Simulation summary

Compound	Space group	Case	Functional	Remark	Result	measured
monoclinic MoFeAl6	No. 12	-	SevenNet-l3i5 (machine-learned potential)	doubtful: it relaxed to a cell whose proportions differ from the given one's by over 8%	volume 14.6 Å3/atom	-
(001) face-centered cubic aluminium surface	-	14.1 Å film	LDA	-	γ_surf 1.16 J/m^2	Al (Fm-3m): mean surface energy = 1.08 J/m² (solid at melting point)
Na3AsSe3	P213	I substituting for Se, 1 in 12	PBEsol	-	lattice constant a 8.887 angstrom; mean dopant–nearest-neighbour distance 3.026 angstrom; volume change per atom 2.491 %	-
(100) antiferrodistortive strontium titanium trioxide surface	-	8.3 Å film	PBE	-	VBM depth below vacuum 6.07 eV	SrTiO3 (cubic perovskite, Pm-3m): ionisation energy = 7.5 eV ((001) face, photoelectron spectroscopy)